DFT results

[HSE03] GaS, ultrathin sheet: calculated band gap Eg = 3.07 eV
[PET-MAD-S 1.6 (machine-learned potential)] In2AlP2Sb (I-4m2): c44 = 35.54 GPa, Poisson's ratio (Voigt–Reuss–Hill average) = 0.297, estimated Vickers hardness (empirical correlation) = 4.334 GPa, vL (polycrystal) = 4.653 km/s, transverse elastic wave velocity in the polycrystal = 2.498 km/s, θD from elastic constants = 278.6 K
[PBE0] HgCdS2 (P-4m2): calculated band gap Eg = 1.70 eV
[PBEsol] AlScO3 (R3c), [1-100] axis strained uniaxially by +2% (remark: doubtful): electron band mass = 5.94 mₑ
[PBE+D3(BJ)] SbBr3 (C2/m), [100] axis strained uniaxially by -1.6%: calculated direct band gap = 2.170 eV
[LDA] In2Pb2Se5 (P-3m1): formation energy = -0.48 eV atom⁻¹
[PBE] Zn3CdMg2O6 (P3m1) (remark: doubtful): static dielectric constant κ = 21.7
[PBEsol] Mo3WO8 (R-3): magnetic moment = 0.60 μB/atom
[GFN1-xTB (tight binding)] Ag2ClI (R-3m): calculated direct band gap = 1.503 eV
[r²SCAN] Si2CGe (P-4m2), +1% uniaxial strain along [110] (remark: doubtful: the gap is so narrow that the bands may be crossed or inverted): calculated band gap Eg = 0.04 eV
[r²SCAN] LuAu3Al7 (R-3c), +0.5% uniaxial strain along [11-20]: cell parameter a = 8.013 angstrom, lattice parameter c = 20.88 angstrom, density ρ = 8.166 g/cm3, mean nearest-neighbor separation = 2.629 angstrom, shortest bond length from Lu to its first coordination sphere = 3.213 angstrom, first-shell Lu bond distance (max.) = 3.357 angstrom [measured: unstrained LuAu3Al7 (R-3c): a = 7.991, c = 20.913 Å (diffraction)]
[AM05] Pb2SSe (Pmm2): formation energy = -0.61 eV atom⁻¹
[LDA] Al6MoTi (P4/mmm), -1.2% (001) biaxial strain: calculated band gap Eg = 0.00 eV
[PET-OMAD-S (machine-learned potential)] B27 TiSi, +2.4% (100) biaxial strain: volume = 14.9 Å^3/atom
[PW91] Nb2CN (Pmmn): calculated band gap Eg = 0.00 eV
[PBEsol] B2 CoAl (Pm-3m), +2.25% uniaxial strain along [001], other dimensions held (remark: without LO-TO splitting): top zone-centre optical mode = 329 cm-1